With GGA-PBEsol, we obtain for TiTaNbC3 [P3m1] a lattice constant a of 3.115 Å, a lattice constant c of 7.602 Å, a density of 9.298 g/cm³ and a mean distance to the nearest neighbour of 2.190 Å.

Calculations on Ge<sub>6</sub>NbTi<sub>2</sub> [C222] (-1% biaxial strain parallel to (010)) with TPSS yield a density of states within about 0.2 eV of the Fermi level of 0.333 states/eV per atom, an energy relative to the unstrained cell of 3.634 meV/atom and a mean in-plane stress, positive in tension of -3.542 GPa.

With optB88-vdW, we obtain for 3R-WS2 [R3m] (+1.6% uniaxial strain along [11-20]) a calculated band gap of 0.88 eV. When unstrained WS2 (3R, R3m) is measured, the optical gap is 2.07 eV.

With PBE0@PBE, we obtain for Ba2ZnBiSb [Ima2] (+2.4% biaxial strain in the (100) plane) a calculated band gap of 1.34 eV.

Calculations on a two-dimensional (2D) nanosheet of Cr<sub>2</sub>PTe<sub>2</sub> with PET-OMat-S (machine-learned potential) (remark: not the ground state) yield a formation energy of -0.23 eV/atom.

With GGA-PBE, we obtain for O<sub>6</sub>PbSrTi<sub>2</sub> [Imm2] (at the lattice parameters of BaSrTi<sub>2</sub>O<sub>6</sub>) (remark: doubtful) a hole mass (harmonic mean over directions) of 1.087 m_e.

Calculations on LaB6 [Pm-3m] with GGA-PBEsol yield a volume of 10.1 Å³/atom. Measurements on LaB6 (Pm-3m) find a volume of 10.26 Å³/atom (diffraction).

Calculations on ClInO [Fddd] with r2SCAN+D3(BJ)-ATM yield a formation energy of -1.41 eV/atom.

Calculations on a two-dimensional (2D) nanosheet of S<sub>4</sub>TiV (at the lattice parameters of HfVS<sub>4</sub>) with GGA-PBEsol yield a density of states within about 0.2 eV of the Fermi level of 0.520 states/eV per atom, a spin polarisation near the Fermi level of 82.96 % and a largest spin moment on one atom of 0.935 μB.

Calculations on NbReS<sub>8</sub>W<sub>2</sub> [P3m1] with PBE+D3(BJ) (remark: doubtful) yield a net magnetic moment of 0.04 μB/atom.

With GGA-PBE, we obtain for Ge<sub>2</sub>NiPd [P2<sub>1</sub>/m] (+1.5% biaxial strain parallel to (010)) a longest distance from Pd to its first shell of neighbours of 2.972 Å and a strain normal to the (010) plane of -2.417 %.

Calculations on Ni2MgSn [Fm-3m] with GGA-PBEsol yield a formation energy of -0.30 eV/atom.

With GGA-PBEsol, we obtain for C<sub>3</sub>CrHfW [P3m1] a calculated band gap of 0.00 eV.

Calculations on SnGeSi2Se8 [P3] with r²SCAN yield a formation energy of -0.13 eV/atom.

With HSEsol, we obtain for ordered W<sub>0.5</sub>Mo<sub>0.5</sub>O<sub>3</sub> [P4mm] (uniaxial strain ∥ [100]: +1.6%) a calculated smallest direct gap of 1.120 eV.

Calculations on H4InNF4 [I4/mcm] with DFT-LDA yield a formation energy of -1.75 eV/atom.

With PBE+D3(BJ), we obtain for monoclinic InSe a shear modulus (Hill average) of 18.23 GPa, a Young's modulus (Hill average) of 46.09 GPa, an energy relative to the R3m structure of -1.51 meV/atom and a Poisson's ratio (Hill average) of 0.264.

With Vashishta (force field), we obtain for wurtzite InP [P6<sub>3</sub>mc] (-1% biaxial strain parallel to (0001)) a volume of 25.5 Å³/atom. In experiments on unstrained InP (F-43m), the volume is 25.03 Å³/atom (diffraction).

Calculations on N<sub>5</sub>Sc<sub>4</sub>Y [Immm] with PET-OMAD-S (machine-learned potential) yield a bulk modulus of 193 GPa.

With GGA-PBEsol, we obtain for O<sub>4</sub>ScTa [I-4m2] (uniaxial strain ∥ [100]: -3%) a volume of 13.0 Å³/atom.

With GGA-PBE, we obtain for CuPt [P4/mmm] (P = 4.5 GPa) a mean Fermi velocity of 4.179 10⁵ m/s.

With SevenNet-0 (machine-learned potential), we obtain for GaLiSe<sub>2</sub> [R3m] a lowest optical phonon at the zone centre (negative if imaginary) of 49.64 cm⁻¹.

Calculations on AgBiCo<sub>2</sub>O<sub>4</sub> [P4/nmm] with PBE+U yield a volume of 15.8 Å³/atom.

With HSE06@PBE, we obtain for C<sub>2</sub>HfSi [P6<sub>3</sub>mc] (P = 10 GPa) a calculated smallest direct gap of 1.727 eV.

With SevenNet-0 (machine-learned potential), we obtain for Ca<sub>2</sub>NiO<sub>6</sub>V [P4/mmm] a volume of 11.1 Å³/atom.

Calculations on B27-BTi with PW91 yield a volume of 10.7 Å³/atom. Experimentally, it has a volume of 10.67 Å³/atom (diffraction).

Calculations on CuNaS [P4/nmm] (+1% biaxial strain parallel to (001)) with PET-MAD-S 1.6 (machine-learned potential) yield a lowest optical phonon at the zone centre (negative if imaginary) of 89.49 cm⁻¹.

With PET-MAD-S 1.6 (machine-learned potential), we obtain for Al<sub>4</sub>C<sub>2</sub>Ge [R3m] a lowest optical phonon at the zone centre (negative if imaginary) of 67.28 cm⁻¹.

Calculations on c-O<sub>2</sub>Zr with DFT-LDA yield a mean electron effective mass of 0.73 m_e.

Calculations on RbCoF4 [Amm2] with r²SCAN yield a largest spin moment on one atom of 3.230 μB.

With HSE06@PBE, we obtain for ordered Hf<sub>0.8</sub>Zr<sub>0.2</sub>Se<sub>2</sub> [P-3m1] a calculated smallest direct gap of 2.059 eV.

With GGA-PBE, we obtain for Mg<sub>4</sub>MnO<sub>5</sub> [I4/mmm] a density of states within about 0.2 eV of the Fermi level of 0.039 states/eV per atom, a spin polarisation near the Fermi level of 25.96 % and a largest spin moment on one atom of 4.694 μB.